Calculated properties

crystal & space group & experimental value & theory & result \\
\hline
rhodochrosite (MnCO3) & R-3c, rhombohedral & a = 4.777, c = 15.66 Å (rhodochrosite, synthetic) & RPBE & lattice parameter a 4.861 Å; unit-cell parameter c 16.245 Å \\
NaAlGe & P4/nmm & - & BEEF-vdW & formation energy -0.2 eV per atom \\
hexagonal Ti$_5$Ge$_3$ & P6$_3$/mcm, no. 193 & - & B3LYP & total magnetic moment per atom 0.0 μ_B/atom \\
InP & - & longitudinal speed of sound 5.13 km/s, transverse speed of sound 3.1 km/s, Debye temperature 420 K (cubic, 300 K) & LAK & longitudinal acoustic velocity (v$_L$) 5.03 km s⁻¹; transverse acoustic velocity 2.80 km s⁻¹; Debye temperature 307 K \\
dimorphite (As$_4$S$_3$) & - & - & revPBE+D3 & aggregate shear modulus 12.0 GPa; E$_{iso}$ 29.2 GPa; Poisson coefficient ν in the isotropic approximation 0.214; C11 31.7 GPa; C12 10.4 GPa; C13 9.6 GPa \\
orthorhombic ZrGeTe$_4$ & Cmc2$_1$, no. 36 & a = 3.986, b = 15.95, c = 11.021 Å (orthorhombic layered, single crystal XRD, on the paper's own axes) & BEEF-vdW & lattice parameter a 4.047 Å; unit cell dimension b 16.965 Å; unit-cell parameter c 11.249 Å \\
vacancy-ordered double perovskite SnRb$_2$Br$_6$ & - & a = 10.678 Å (powder X-ray diffraction) & BEEF-vdW & lattice parameter a 11.089 Å \\
uvarovite (Cr$_2$Ca$_3$Si$_3$O$_{12}$) & - & C44 84 GPa (uvarovite, garnet, single crystal, 298 K) & rVV10 & C33 286 GPa; C44 78.2 GPa; C66 78.2 GPa \\